Computed values

compound, symmetry, case, theory, result, experiment
tetragonal LuFe2Co2, I4/mmm, -, GGA-PBE, density 9.15 g/cm³; energy above competing phases 89 meV/atom; cohesive energy 4.89 eV/atom; states at Fermi level 0.71 per eV per atom, -
monoclinic Ca3Al2N4, C2/c, -, GGA-PBE, formation energy -1.1 eV/atom, -
hexagonal YHCl2, P6_3/mmc, -, rev-vdW-DF2, calculated band gap 4.1 eV, -
orthorhombic BeCO3, Ama2, -, "HSE06, of the electrons alone, at long wavelengths", refractive index 1.526; birefringence 0.104, -
KMnCl3, Pnma, -, r2SCAN+rVV10, volume 24 Å³/atom, -
rhombohedral PbBi2TeS3, R-3m, -, r2SCAN+rVV10, net magnetic moment 0.0 μB/atom, -
double perovskite Cs2InSbCl6, -, -, r2SCAN+rVV10, volume 34 Å³/atom, -
cubic CuH, F-43m, no spin, r2SCAN+rVV10, volume 8 Å³/atom, CuH (P63mc): volume 8.36 Å³/atom (diffraction)